GaAlBAs3 [P3m1]
functional: SevenNet-0 (machine-learned potential)
volume: 20.0 Å^3/atom

In4S5Se [C2], at 1 GPa
functional: PBE
volume: 23.1 Å^3/atom

rock-salt ErSb [Fm-3m]
functional: PBE
volume: 30.4 Å^3/atom
observed: volume 28.46 Å³/atom (diffraction)

Y2NBr3 [Ibam]
functional: r2SCAN
volume: 24.4 Å^3/atom

Pb2GeSiO8 [Cmm2]
functional: SevenNet-l3i5 (machine-learned potential)
volume: 11.6 Å^3/atom

La₂ScAlO₆ [R3̄], +2% isotropic strain within the (0001) plane
functional: PET-OMat-S (machine-learned potential)
volume: 12.7 Å^3/atom

CaSnHf₂O₆ [P4/mmm], under an applied pressure of 2 GPa
functional: LDA
volume: 13.2 Å^3/atom

Sn₂Pb₄C₃Ge₃ [P3m1]
functional: PBE
volume: 24.0 Å^3/atom

B₆P [R3̄m]
functional: LDA
volume: 8.5 Å^3/atom

In₆AlAs₄Sb₃ [R3m], +2% isotropic strain within the (0001) plane
functional: PET-OMat-S (machine-learned potential)
volume: 32.6 Å^3/atom

antifluorite Mg₂Pb
functional: PET-OMat-S (machine-learned potential)
volume: 27.5 Å^3/atom
observed: volume 26.62 Å³/atom (diffraction)

V₂NbW₂C₅ [R3̄m], under an applied pressure of 10 GPa
functional: PET-OMAD-S (machine-learned potential)
volume: 9.5 Å^3/atom